{"formula": "Ti4Al2BiSb", "sg": "Pmmm", "case": "1 + 1 superlattice", "xc": "PBE", "D_calc [g cm⁻³]": 6.491, "mean distance to the closest neighbouring atom [Å]": 2.851, "a-axis length [Å]": 3.972, "lattice parameter b [Å]": 4.474, "lattice parameter c [Å]": 8.294, "average distance from Bi to its 12 nearest neighbors [Å]": 2.998}
{"formula": "VGeSe4", "sg": "P-3m1", "case": "2 + 2 superlattice", "xc": "PBE+D3(BJ)", "D_calc [g cm⁻³]": 5.900, "mean distance to the closest neighbouring atom [Å]": 2.526, "a-axis length [Å]": 3.506, "lattice parameter c [Å]": 23.24, "average distance from V to its 6 nearest neighbors [Å]": 2.514, "average distance from Ge to its 6 nearest neighbors [Å]": 2.539}
{"formula": "ZrTaW", "sg": "Imma", "xc": "PBEsol", "D_calc [g cm⁻³]": 13.59, "mean distance to the closest neighbouring atom [Å]": 2.818, "a-axis length [Å]": 5.264, "lattice parameter b [Å]": 5.546, "lattice parameter c [Å]": 7.637, "average distance from Zr to its 6 nearest neighbors [Å]": 2.725}
{"formula": "Sb3AlAs2P2", "sg": "Pm", "case": "(2,2) superlattice", "xc": "PBE", "D_calc [g cm⁻³]": 5.207, "mean distance to the closest neighbouring atom [Å]": 2.560, "a-axis length [Å]": 4.347, "lattice parameter b [Å]": 11.09, "lattice parameter c [Å]": 7.992, "interaxial angle β in the conventional cell [°]": 90.08}
{"formula": "BeBrCl", "sg": "Pbam", "case": "(1,1) superlattice", "xc": "PBE+D3(BJ)", "D_calc [g cm⁻³]": 2.805, "mean distance to the closest neighbouring atom [Å]": 2.081, "a-axis length [Å]": 5.397, "lattice parameter b [Å]": 10.22, "lattice parameter c [Å]": 5.337, "average distance from Br to its 2 nearest neighbors [Å]": 2.188}
{"formula": "SnGeSi6", "sg": "P3m1", "case": "3 + 3 superlattice", "xc": "PBEsol", "D_calc [g cm⁻³]": 3.412, "mean distance to the closest neighbouring atom [Å]": 2.391, "a-axis length [Å]": 3.935, "lattice parameter c [Å]": 39.18, "average distance from Sn to its 4 nearest neighbors [Å]": 2.524, "average distance from Ge to its 4 nearest neighbors [Å]": 2.411}
{"formula": "fluorite-type CoSi2", "sg": "Fm-3m", "experiment": "density = 4.95 g/cm³ (cubic), a = 5.364 Å (cubic)", "xc": "PBEsol", "D_calc [g cm⁻³]": 5.098, "mean distance to the closest neighbouring atom [Å]": 2.301, "a-axis length [Å]": 5.313, "average distance from Co to its 8 nearest neighbors [Å]": 2.301}
{"formula": "Pt3SnPbTeS", "sg": "R3m", "case": "(2,2) superlattice", "xc": "PBE", "D_calc [g cm⁻³]": 10.97, "mean distance to the closest neighbouring atom [Å]": 2.537, "a-axis length [Å]": 6.274, "lattice parameter c [Å]": 28.53, "average distance from Pb to its 6 nearest neighbors [Å]": 3.127, "average distance from Sn to its 6 nearest neighbors [Å]": 2.986}
{"formula": "AlIn2GaN4", "sg": "Pm", "case": "2 + 2 superlattice", "xc": "PBE", "D_calc [g cm⁻³]": 5.887, "mean distance to the closest neighbouring atom [Å]": 1.993, "a-axis length [Å]": 5.869, "lattice parameter b [Å]": 3.361, "lattice parameter c [Å]": 10.94, "interaxial angle β in the conventional cell [°]": 90.55}
{"formula": "IrNiPtCu3", "sg": "P3m1", "case": "(1,1) superlattice", "xc": "PBE", "D_calc [g cm⁻³]": 13.37, "mean distance to the closest neighbouring atom [Å]": 2.594, "a-axis length [Å]": 2.671, "lattice parameter c [Å]": 12.80, "average distance from Pt to its 12 nearest neighbors [Å]": 2.695, "average distance from Ni to its 12 nearest neighbors [Å]": 2.614}
{"formula": "BaNi2AsP", "sg": "Cmme", "case": "(2,2) superlattice", "xc": "PBE", "D_calc [g cm⁻³]": 6.107, "mean distance to the closest neighbouring atom [Å]": 2.500, "a-axis length [Å]": 5.734, "lattice parameter b [Å]": 11.91, "lattice parameter c [Å]": 11.48, "average distance from P to its 4 nearest neighbors [Å]": 2.246}
{"formula": "Cs2V2I3Br3", "sg": "P-3m1", "case": "2 + 2 superlattice", "xc": "r2SCAN", "remark": "not the ground state", "D_calc [g cm⁻³]": 4.421, "mean distance to the closest neighbouring atom [Å]": 2.990, "a-axis length [Å]": 7.993, "lattice parameter c [Å]": 13.42, "average distance from Br to its 2 nearest neighbors [Å]": 2.664, "average distance from I to its 2 nearest neighbors [Å]": 2.850}
{"formula": "Cu6GaSn", "sg": "P-6m2", "case": "1 + 1 superlattice", "xc": "PBE", "D_calc [g cm⁻³]": 8.588, "mean distance to the closest neighbouring atom [Å]": 2.622, "a-axis length [Å]": 5.445, "lattice parameter c [Å]": 4.291, "average distance from Sn to its 12 nearest neighbors [Å]": 2.718, "average distance from Ga to its 12 nearest neighbors [Å]": 2.696}
{"formula": "ZrTiSe2S2", "sg": "P-3m1", "case": "2 + 2 superlattice", "xc": "PBE+D3(BJ)", "D_calc [g cm⁻³]": 4.700, "mean distance to the closest neighbouring atom [Å]": 2.551, "a-axis length [Å]": 3.562, "lattice parameter c [Å]": 11.61, "average distance from S to its 3 nearest neighbors [Å]": 2.544, "average distance from Se to its 3 nearest neighbors [Å]": 2.558}
{"formula": "TaAsP", "sg": "Pmmn", "case": "(2,2) superlattice", "xc": "PBE", "D_calc [g cm⁻³]": 10.08, "mean distance to the closest neighbouring atom [Å]": 2.673, "a-axis length [Å]": 3.330, "lattice parameter b [Å]": 8.282, "lattice parameter c [Å]": 6.851, "average distance from As to its 10 nearest neighbors [Å]": 2.805}
{"formula": "NiPtFe2", "sg": "P4/mmm", "case": "1 + 1 superlattice", "xc": "PBE", "D_calc [g cm⁻³]": 11.91, "mean distance to the closest neighbouring atom [Å]": 2.558, "a-axis length [Å]": 2.650, "lattice parameter c [Å]": 7.254, "average distance from Ni to its 12 nearest neighbors [Å]": 2.568, "average distance from Pt to its 12 nearest neighbors [Å]": 2.677}
{"formula": "V2CP MAX phase", "sg": "P63/mmc", "experiment": "density = 5.38 g/cm³, a = 3.08, c = 10.9 Å", "xc": "r2SCAN", "D_calc [g cm⁻³]": 5.449, "mean distance to the closest neighbouring atom [Å]": 2.155, "a-axis length [Å]": 3.069, "lattice parameter c [Å]": 10.82, "average distance from P to its 6 nearest neighbors [Å]": 2.414}
{"formula": "ordered Mg0.5Zn0.5Te", "sg": "P-4m2", "xc": "PBEsol", "D_calc [g cm⁻³]": 4.676, "mean distance to the closest neighbouring atom [Å]": 2.680, "a-axis length [Å]": 4.401, "lattice parameter c [Å]": 6.324, "average distance from Zn to its 4 nearest neighbors [Å]": 2.650}
{"formula": "ordered In0.5Al0.25Ga0.25As0.5P0.5", "sg": "Pmm2", "case": "(1,1) superlattice", "xc": "PBEsol", "D_calc [g cm⁻³]": 4.656, "mean distance to the closest neighbouring atom [Å]": 2.450, "a-axis length [Å]": 4.062, "lattice parameter b [Å]": 4.089, "lattice parameter c [Å]": 11.55, "average distance from Al to its 4 nearest neighbors [Å]": 2.429}
{"formula": "In3NPSb", "sg": "P3m1", "xc": "PBE", "D_calc [g cm⁻³]": 5.534, "mean distance to the closest neighbouring atom [Å]": 2.429, "a-axis length [Å]": 4.103, "lattice parameter c [Å]": 10.52, "average distance from Sb to its 4 nearest neighbors [Å]": 2.808}
{"formula": "copper (Cu)", "sg": "Fm-3m", "experiment": "density = 8.93 g/cm³ (wire), a = 3.61 Å (fcc, 298 K)", "xc": "PBE", "D_calc [g cm⁻³]": 8.805, "mean distance to the closest neighbouring atom [Å]": 2.569, "a-axis length [Å]": 3.633, "average distance from Cu to its 12 nearest neighbors [Å]": 2.569}
{"formula": "ordered AlAs0.5P0.5", "sg": "P3m1", "case": "(2,2) superlattice", "xc": "PBEsol", "D_calc [g cm⁻³]": 3.057, "mean distance to the closest neighbouring atom [Å]": 2.402, "a-axis length [Å]": 3.937, "lattice parameter c [Å]": 12.93, "average distance from P to its 4 nearest neighbors [Å]": 2.392, "average distance from As to its 4 nearest neighbors [Å]": 2.440}
{"formula": "ordered Ba0.5Sr0.5Mo0.5W0.5O3", "sg": "P4mm", "case": "(1,1) superlattice", "xc": "PBEsol", "D_calc [g cm⁻³]": 7.811, "mean distance to the closest neighbouring atom [Å]": 2.145, "a-axis length [Å]": 3.997, "lattice parameter c [Å]": 7.995, "average distance from Mo to its 6 nearest neighbors [Å]": 2.007, "average distance from W to its 6 nearest neighbors [Å]": 1.990}
{"formula": "Fe2Co2NiPt", "sg": "P4mm", "case": "2 + 2 superlattice", "xc": "PBEsol", "D_calc [g cm⁻³]": 11.53, "mean distance to the closest neighbouring atom [Å]": 2.483, "a-axis length [Å]": 2.577, "lattice parameter c [Å]": 20.98, "average distance from Ni to its 12 nearest neighbors [Å]": 2.502, "average distance from Pt to its 12 nearest neighbors [Å]": 2.619}
{"formula": "delafossite ScAgO2", "experiment": "a = 3.211, c = 18.538 Å (3-layer polytype, powder)", "xc": "r2SCAN", "D_calc [g cm⁻³]": 5.532, "mean distance to the closest neighbouring atom [Å]": 2.086, "a-axis length [Å]": 3.213, "lattice parameter c [Å]": 18.62, "average distance from Sc to its 6 nearest neighbors [Å]": 2.121}
{"formula": "HfMoCN", "sg": "P3m1", "case": "(3,3) superlattice", "xc": "PBE", "D_calc [g cm⁻³]": 10.81, "mean distance to the closest neighbouring atom [Å]": 2.240, "a-axis length [Å]": 3.067, "lattice parameter c [Å]": 17.00, "average distance from N to its 6 nearest neighbors [Å]": 2.273, "average distance from C to its 6 nearest neighbors [Å]": 2.264}
{"formula": "TiSnSi2Ge4", "sg": "P-42m", "case": "(1,1) superlattice", "xc": "PBE", "D_calc [g cm⁻³]": 4.350, "mean distance to the closest neighbouring atom [Å]": 2.474, "a-axis length [Å]": 5.573, "lattice parameter c [Å]": 6.309, "average distance from Sn to its 4 nearest neighbors [Å]": 2.747, "average distance from Ti to its 4 nearest neighbors [Å]": 2.541}
{"formula": "RuIr", "sg": "P4/nmm", "case": "2 + 2 superlattice", "xc": "PBE", "D_calc [g cm⁻³]": 17.21, "mean distance to the closest neighbouring atom [Å]": 2.701, "a-axis length [Å]": 2.712, "lattice parameter c [Å]": 7.694, "average distance from Ir to its 12 nearest neighbors [Å]": 2.725, "average distance from Ru to its 12 nearest neighbors [Å]": 2.705}
{"formula": "In3Ga3P2As2Sb2", "sg": "Pmm2", "case": "(1,1) superlattice", "xc": "r2SCAN", "D_calc [g cm⁻³]": 5.244, "mean distance to the closest neighbouring atom [Å]": 2.526, "a-axis length [Å]": 4.214, "lattice parameter b [Å]": 4.215, "lattice parameter c [Å]": 17.99, "average distance from In to its 4 nearest neighbors [Å]": 2.657}
{"formula": "ordered Al0.5In0.5BN2", "sg": "P3m1", "case": "(2,2) superlattice", "xc": "PBEsol", "D_calc [g cm⁻³]": 4.934, "mean distance to the closest neighbouring atom [Å]": 1.672, "a-axis length [Å]": 2.936, "lattice parameter c [Å]": 19.78, "average distance from Al to its 4 nearest neighbors [Å]": 1.849, "average distance from In to its 4 nearest neighbors [Å]": 2.063}
{"formula": "MoWO6", "sg": "P21/m", "case": "2 + 2 superlattice", "xc": "PBE", "D_calc [g cm⁻³]": 5.382, "mean distance to the closest neighbouring atom [Å]": 1.816, "a-axis length [Å]": 4.107, "lattice parameter b [Å]": 5.314, "lattice parameter c [Å]": 10.62, "interaxial angle β in the conventional cell [°]": 90.01}
{"formula": "LiSc", "sg": "P4/mmm", "case": "(3,3) superlattice", "xc": "r2SCAN", "D_calc [g cm⁻³]": 1.911, "mean distance to the closest neighbouring atom [Å]": 3.070, "a-axis length [Å]": 3.323, "lattice parameter c [Å]": 12.26, "average distance from Li to its 12 nearest neighbors [Å]": 3.123, "average distance from Sc to its 12 nearest neighbors [Å]": 3.248}